Simulation summary

Compound, Symmetry, System, Method, Remark, Result, lab value
ZnPSeS₂, C2/m, "sheet, 1-layer", rVV10, -, CBM depth below vacuum 4.32 eV, -
YbCuSb, Cmc21, "As substituting for Sb, 1 in 8", BEEF-vdW, "doubtful: the cells may differ in a second way, such as a distortion that only some of them made, so their differences needn't come from the stated change", density of states within about 0.4 eV of the Fermi energy 0.084 states/eV per atom, -
AlAuNiZr (101̄0), P3̄m1, slab thickness = 7.4 Å, r2SCAN+SOC, doubtful: it includes the strain energy of another functional's geometry, E_surf 2.16 J/m2, -
HfCu2, P6/mmm, "(11-20) surface, 8.4 Å film", optB88-vdW, doubtful: it includes the strain energy of another functional's geometry, E_surf 2.08 J/m2, -
MnSc₂S₄, I4₁/amd, "In_Sc, 1/8 substitution", HSE06, not the ground state; doubtful: it includes the strain energy of another functional's geometry, substitution energy E_sub 3.93 eV, -
FrK2NbO4, I-42m, "(100) surface, 9.7 Å film", HISS, -, theoretical min. direct gap 4.845 eV, -
Cd6SSe5, Cmmm, "neutral Cd vacancy (site 4 of 4), 24-atom cell", r2SCAN, -, density of states within about 0.4 eV of the Fermi energy 0.496 states/eV per atom, -
AlAgY (101̄0), P6̄2m, slab thickness = 18.6 Å, PET-MAD-S 1.6 (machine-learned potential), -, E_surf 1.37 J/m2, -
In₂Zn₂Mg₂Sr (112̄0), R3̄m, slab thickness = 4.6 Å, HSE06, doubtful, density of states within about 0.2 eV of the Fermi energy 0.508 states/eV per atom, -
Ga₂In₃ScN₆, P3m1, "Sc_Ga⁰ (site 1 of 2), 36-site supercell, all Δμ = 0 relative to the elemental phases", r2SCAN+D3(BJ)-ATM, -, ΔE_f -2.88 eV, -
Ga₃Ni₄Y₂Si, P4̄m2, -, r2SCAN, -, length of lattice vector a 3.991 Å; lattice parameter c 9.829 Å, -
Hf2N, Pnnm, "neutral N vacancy, 24-atom cell", r2SCAN, -, mean radial shift ⟨Δr⟩ of the defect's first neighbours (negative if inward) 0.038 Å; maximum host-atom displacement 0.062 Å, -
VRu2Zn, Fm-3m, "(110) surface, 8.4 Å film", SOGGA, -, density of states within about 0.2 eV of the Fermi energy 0.835 states/eV per atom, -
ordered Ba₀.₅Sr₀.₅Al (110), Cmcm, slab thickness = 8.8 Å, r2SCAN, -, E_surf 0.66 J/m2, -
InP, -, "Bi_In, 1/16 substitution", HSE06, doubtful: it includes the strain energy of another functional's geometry, substitution energy E_sub 2.07 eV, -
In₃RhIr₂Ti₃, P6̄2m, -, r2SCAN, -, E_form -0.60 eV per atom, -
NiMn₃, I4/mmm, -, OFR2, doubtful, total magnetic moment per atom 0.49 μB/atom, -
AlZnTi₂, P4/mmm, "Cᵢ⁰, 32-site supercell, all Δμ = 0 relative to the elemental phases", PBEsol, -, ΔE_f -0.66 eV, -
LaY4Al2, R-3m, -, HISS, -, theoretical VBM–CBM gap 0.00 eV, -
TaZr₂C₂, C2/c, "v_Zr⁰ (site 2 of 2), 30-site supercell, all Δμ = 0 relative to the elemental phases", HSE06, doubtful: it includes the strain energy of another functional's geometry, ΔE_f 5.88 eV, -
Cs3Cl2Br, P-3m1, -, HISS, -, theoretical min. direct gap 6.178 eV, -
Bi2InS4I, C2/m, "(010) surface, 7.9 Å film", LDA, -, E_vac − E_VBM 6.10 eV, -
NiNaO₂, P2₁/c, -, r2SCAN+rVV10, -, maximum local spin moment 0.866 Bohr magnetons, "NiNaO2 (monoclinic Jahn-Teller distorted layered structure, C2/m): ordered moment 1 μB (powder, for Ni, neutron diffraction)"
WTa₈, I4/mmm, "Nᵢ⁰, 27-site supercell", optPBE-vdW, -, density of states within about 0.4 eV of the Fermi energy 1.032 states/eV per atom, -
CdSn3Se4, R-3m, "neutral Sn-on-Se antisite (next to 6 Sn), 32-atom cell", PBEsol, -, theoretical energy separation between the highest filled and lowest empty states 0.000 eV, -
Ir5Pd, P-3m1, -, PBEsol, -, density of states within about 0.2 eV of the Fermi energy 1.013 states/eV per atom, -
CoMnGe, Pnma, -, PBEsol+SOC, -, total magnetic moment per atom 1.20 μB/atom, "saturation moment per atom 1.38 μB (TiNiSi type, approximate)"
PdCu4, C2/m, -, PET-OMat-S (machine-learned potential), -, min. optical phonon freq. at Γ (imag. as negative) 139.6 cm⁻¹, -
CdPd₂Dy₂ (100), P4/mbm, slab thickness = 3.8 Å, PBEsol+SOC, -, density of states within about 0.2 eV of the Fermi energy 3.465 states/eV per atom; maximum local spin moment 4.409 Bohr magnetons; maximum on-site orbital magnetic moment (absolute value) 2.905 Bohr magnetons, -
VHf₆As₂, P31m, "Nb_Hf (12-fold site), 1/18 substitution", HSEsol, -, density of states within about 0.4 eV of the Fermi energy 0.518 states/eV per atom, -
Ni₄ZrHf₂Sb₄, I4̄2m, -, r2SCANh, -, theoretical widest gap in the density of states around E_F 1.129 eV; theoretical energy separation between the highest filled and lowest empty states 1.129 eV, -
MnTa₂ (001), I4/mmm, slab thickness = 4.8 Å, PBEsol, -, density of states within about 0.2 eV of the Fermi energy 1.189 states/eV per atom; spin polarization near E_F 13.56 %; maximum local spin moment 0.709 Bohr magnetons, -